Task: estimate the SevenNet-l3i5 (machine-learned potential) result for ordered EuS₀.₅Te₀.₅ [#123].
Answer: volume 30.8 Å3/atom

Q: What does DFT-PBEsol give for GdInNi₄ [#216]?
A: The volume is 14.1 Å3/atom.

Task: estimate the DFT-PBEsol result for Nb3Pt2 [P63/mmc].
Answer: volume 18.9 Å3/atom

Task: estimate the DFT-r2SCAN result for Nb2Ga3 [P-1].
Answer: volume 16.4 Å3/atom

Q: What does r2SCAN+rVV10 give for IrSr₃ [#182]?
A: The volume is 39.8 Å3/atom.

Task: estimate the MACE-MPA-0 (machine-learned potential) result for RuCo4Al5 [Cmmm] (-0.8% biaxial strain in the (001) plane).
Answer: volume 11.9 Å3/atom

Q: What does DFT-HSE06 give for Ag₂CaCs₂MgS₄ [#21]?
A: The volume is 30.2 Å3/atom.

Task: estimate the rev-vdW-DF2 result for hafnium trisulphide (HfS₃) [#11] (+1% uniaxial strain along [010]).
Answer: volume 20.5 Å3/atom

Q: What does DFT-r2SCAN give for GaN₄Sb₃ [#156]?
A: The volume is 19.0 Å3/atom.

Q: What does rSCAN give for AlFeSe₄Sr [#125]?
A: The volume is 27.1 Å3/atom.

Task: estimate the PET-OMat-S (machine-learned potential) result for orthorhombic MnCoSi [Pnma] (+1% biaxial strain in the (001) plane).
Answer: volume 12.1 Å3/atom
Experiment gives unstrained MnCoSi (Pnma) a volume of 12.27 Å³/atom (diffraction).

Task: estimate the PET-OMat-S (machine-learned potential) result for AuAgSn4 [P4/mmm].
Answer: volume 26.1 Å3/atom

Q: What does DFT-HSE06 give for nickel(II) orthosilicate spinel (-1.5% uniaxial strain along [111])?
A: The volume is 9.3 Å3/atom.
Measurements on unstrained Ni2SiO4 (Fd-3m) find a volume of 9.30 Å³/atom (293 K, diffraction).

Q: What does mBEEF give for Ba₄Bi₂O [#107]?
A: The volume is 38.1 Å3/atom.

Task: estimate the DFT-r2SCAN result for U3ReO12 [Im-3m].
Answer: volume 16.8 Å3/atom

Q: What does DFT-HSE06 give for AlB2-type tungsten diboride?
A: The volume is 8.7 Å3/atom.
In experiments on it, the volume is 8.03 Å³/atom (diffraction).

Task: estimate the DFT-PBEsol result for GaRu₄Sc₅ [#123].
Answer: volume 16.4 Å3/atom

Q: What does DFT-r2SCAN give for AlLaPt [#12]?
A: The volume is 23.4 Å3/atom.

Task: estimate the EAM (force field) result for Pd₇Pt [#65] (+3% uniaxial strain along [001]).
Answer: volume 14.8 Å3/atom

Task: estimate the PET-OMat-S+D3(BJ) (machine-learned potential) result for Cl₆InSc [#5].
Answer: volume 26.4 Å3/atom

Task: estimate the DFT-PBEsol result for Ag3AsO3 [R3c].
Answer: volume 13.8 Å3/atom

Q: What does TPSSh give for Mg2Hg2STe3 [P3m1]?
A: The volume is 32.4 Å3/atom.

Task: estimate the DFT-r2SCAN result for CFe₂RuZn [#123] (at 10 GPa).
Answer: volume 11.2 Å3/atom

Q: What does DFT-r2SCAN give for Ir₂NiSi₂ [#164]?
A: The volume is 13.4 Å3/atom.

Q: What does HSEsol give for CoAuCu3In [P3m1]?
A: The volume is 14.0 Å3/atom.

Q: What does SevenNet-0 (machine-learned potential) give for Al₂As₈Ga₅In [#5] (at 3 GPa)?
A: The volume is 23.3 Å3/atom.

Q: What does DFT-PBEsol give for NO₃Sc₄ [#221]?
A: The volume is 10.8 Å3/atom.

Task: estimate the MACE-MPA-0 (machine-learned potential) result for lead pyrotantalate (Pb₂Ta₂O₇) [#12] (remark: doubtful: it relaxed to a cell whose proportions differ from the given one's by over 8%).
Answer: volume 19.0 Å3/atom

Task: estimate the DFT-r2SCAN result for Ni₇PtSn₈ [#164].
Answer: volume 17.5 Å3/atom

Task: estimate the rev-vdW-DF2 result for AuBi₂CuO₂S₂ [#115].
Answer: volume 17.0 Å3/atom

Task: estimate the DFT-r2SCAN result for La₂Pt₃RhSn₄ [#115].
Answer: volume 22.5 Å3/atom

Task: estimate the DFT-r2SCAN result for AlBi₃Ga₃P [#25].
Answer: volume 28.7 Å3/atom